DFT results

formula	space group	system	experiment	method	calculated band gap [eV]
Hg2MgSTe2	Imm2	-	-	PBE	0.00
MgGe2TiTe5	P3m1	+2.25% shear strain between [1-100] and [0001]	-	LDA	0.00
GaAl4Sb5	Imm2	-0.75% biaxial strain in the (010) plane	Al0.8Ga0.2Sb (alloy, F-43m): band gap = 1.49 eV (300 K, cast ingot, p-type 8.6e17 to 2.8e18 cm-3, optical)	HSE06@PBE	1.57
GaFe3O6	R3	-	-	PBE+U	2.03
FeNiTe2	P-3m1	-1.5% biaxial strain in the (10-10) plane	-	LDA	0.00
MgBi2TiO6	R-3	+3% biaxial strain in the (0001) plane	-	vdW-DF	2.33
diamond (carbon)	-	-	band gap = 5.5 eV (diamond, 300 K)	GW (G0W0 from LDA)	5.68
HfTiS2Se2	-	sheet, +0.5% uniaxial strain along a shortest lattice vector	-	HSE06	0.90
ZrTiSeS3O2	-	two-dimensional (2D) nanosheet	-	r²SCAN	0.96
Mn4HgPb	P-6m2	+1.2% biaxial strain in the (10-10) plane	-	revTPSS	0.00
tetragonal barium metatitanate	-	-2.4% biaxial strain in the (001) plane	unstrained BaTiO3 (perovskite, P4mm): band gap = 3.3 eV (approximate)	GW (G0W0 from PBE)	3.51
LaBiAl2O6	I-42m	+0.75% biaxial strain in the (001) plane	-	optB88-vdW	2.50
trigonal Se	P3221	+0.8% uniaxial strain along [11-20]	unstrained Se (P3121): band gap = 1.74 eV	PBE+D3(BJ)	0.48
CdZnSSe	P3m1	+0.75% biaxial strain in the (0001) plane	Cd0.5Zn0.5S0.5Se0.5 (wurtzite, P63mc): band gap = 2.45 eV (film, 300 K, optical transmission)	TASK	2.31
Sr2ZrTiO6	I4/m	-0.75% biaxial strain in the (100) plane	-	PBEsol	2.67
anti-K2NiF4-type Ca4P2O	-	+0.75% biaxial strain in the (110) plane	-	rev-vdW-DF2	1.29